DFT results

K2TeBr4I2 (C2/m) was studied in GGA-PBEsol, where its atomic volume equals 36.1 Å³ per atom.
Within r2SCAN meta-GGA, Cr2InC (R3m) is found to have an elastic-constant Debye temperature TD of 536.9 K.
RhCo2Ir2Al5 (P4/mmm) was studied in MACE-MPA-0 (machine-learned potential), where its formation energy per atom equals -0.84 eV per atom.
CsK2InBr4 (I4/mmm) was studied in DFT-LDA, where its calculated bandgap energy equals 2.58 eV.
Within r2SCAN meta-GGA, In2BiS4 (Imma) is found to have an a-axis lattice constant of 7.933 Å, a b-axis length of 8.105 Å, a c-axis length of 11.32 Å, a mass density of 5.172 g cm⁻³, an average nearest-neighbor distance ⟨dNN⟩ of 2.634 Å and a shortest S nearest-neighbour distance of 2.574 Å.
Fe6Co2MnNi (I4mm) (I4mm site ordering, fraction of unlike pairs = 57%) was studied in GGA-PBEsol, where its average DOS within approximately ±0.4 eV of the Fermi level equals 1.073 states/eV per atom, its degree of spin polarisation around EF equals -17.16 %, its maximum local spin moment equals 2.741 μB and its E − E(P4mm order, 0% unlike pairs) equals 2.822 meV/atom.
CdSe (Fm-3m) (+3.6% shear strain between [110] and [001]) was studied in r2SCAN meta-GGA, where its energy relative to the unstrained structure equals 2.878 meV/atom, its shear component of the stress tensor equals 1.104 GPa and its avg. Fermi velocity vF equals 3.007 10⁵ m/s.
Sc2CoAs (Amm2) ((010)-plane biaxial strain: -1.2%) was studied in GGA-PBEsol, where its calculated bandgap energy equals 0.00 eV.
Within GGA-PBEsol, CuFe2CoNi (P4mm) is found to have a formation energy per atom of 0.03 eV per atom.
In experiments on Al2O3 (R-3c) at ambient pressure, the volume is 8.48 Å³/atom (diffraction). CaIrO3-type Al2O3 (Cmcm) (at 3 GPa) was studied in GGA-PBEsol, where its atomic volume equals 8.1 Å³ per atom.
MgCd6ZnS8 (P-42m) (at 1 GPa) was studied in GW (G0W0@r²SCAN), where its calculated bandgap energy equals 2.69 eV.
Within DFT-LDA, HgZnSSe (R3m) (+3% biaxial strain in the (0001) plane, other dimensions held) (remark: without LO-TO splitting) is found to have a top zone-centre optical mode of 260 cm^-1.